Task: estimate the WC result for zircon-type ScPO₄ (space group I4₁/amd).
Answer: calculated E_g 4.5 eV
Measurements on it find an optical gap of 7.5 eV (powder, exciton peak in VUV luminescence excitation spectrum).

Q: What does PBEsol give for Co2Ge (space group Pnma)?
A: The electronic DOS in a window of about ±0.4 eV centered on the Fermi energy is 1.068 states/eV per atom, the spin polarization ratio near the Fermi energy is -28.79 % and the max. atomic spin moment m_s is 0.720 μB.

Q: What does SevenNet-0 (machine-learned potential) give for Ba2NaReO6 (space group Fm-3m)?
A: The formation energy per atom is -2.3 eV atom⁻¹.

Q: What does MACE-MPA-0 (machine-learned potential) give for Ag2Cu3NiSn2 (space group Pm) (+2% uniaxial strain along [001])?
A: The mean atomic volume is 16 Å³ per atom.

Q: What does PET-MAD-S 1.6 (machine-learned potential) give for monoclinic HfVMoSi₆ (space group P2) (remark: without LO-TO splitting)?
A: The highest-frequency Γ mode without LO–TO splitting is 423 cm-1.

Task: estimate the r2SCAN result for orthorhombic Na₃Li₂CrO₄ (space group Pmn2₁).
Answer: net magnetization 0.3 Bohr magnetons per atom

Q: What does LDA (VWN) give for rhombohedral Sc₂CO (space group R3̄m)?
A: The electronic DOS in a window of about ±0.2 eV centered on the Fermi energy is 0.084 states/eV per atom.

Q: What does PBEsol give for rhombohedral MgZnSn₂O₆ (space group R3) (-0.75% biaxial strain in the (0001) plane)?
A: The electron effective mass m* is 0.24 m₀.

Task: estimate the PET-MAD-S 1.6 (machine-learned potential) result for hexagonal Rh₅B₄ (space group P6₃/mmc) (+2.4% biaxial strain in the (10-10) plane).
Answer: energy relative to the unstrained structure 11.12 meV/atom and mean biaxial stress (tension positive) 6.847 GPa

Task: estimate the PW91 result for Zn2AsI (space group P3m1).
Answer: mean atomic volume 25 Å³ per atom

Q: What does r2SCAN give for rhombohedral Sb (space group R3̄m)?
A: The mean atomic volume is 31 Å³ per atom.
Measurements on Sb (R-3m) find a volume of 29.96 Å³/atom (4 K, diffraction).

Task: estimate the PBEsol result for cubic K3Bi (space group Fm-3m) (+1% uniaxial strain along [110]) (remark: without LO-TO splitting).
Answer: highest-frequency Γ mode without LO–TO splitting 113 cm-1

Task: estimate the PBE result for Al4In4Sb5As3 (space group P3m1).
Answer: calculated E_g 0.0 eV

Task: estimate the PET-MAD-S 1.6+D3(BJ) (machine-learned potential) result for monoclinic CuGaW₂O₈ (space group P2).
Answer: B_0 163 GPa

Q: What does LDA give for tetragonal V₃Fe₃Co₂ (space group P4̄m2)?
A: The electronic DOS in a window of about ±0.2 eV centered on the Fermi energy is 1.181 states/eV per atom, the spin polarization ratio near the Fermi energy is -10.53 % and the max. atomic spin moment m_s is 2.070 μB.

Task: estimate the PBE result for tetragonal ZrTi₃O₈ (space group P4̄m2) (+1.2% biaxial strain in the (001) plane).
Answer: cell parameter a 3.907 angstrom, length of lattice vector c 9.839 angstrom, mass density 4.011 g cm⁻³, average nearest-neighbor distance ⟨d_NN⟩ 1.983 angstrom, d_min(Zr–first shell) 2.040 angstrom and maximum distance from Zr to its first-shell neighbors 2.195 angstrom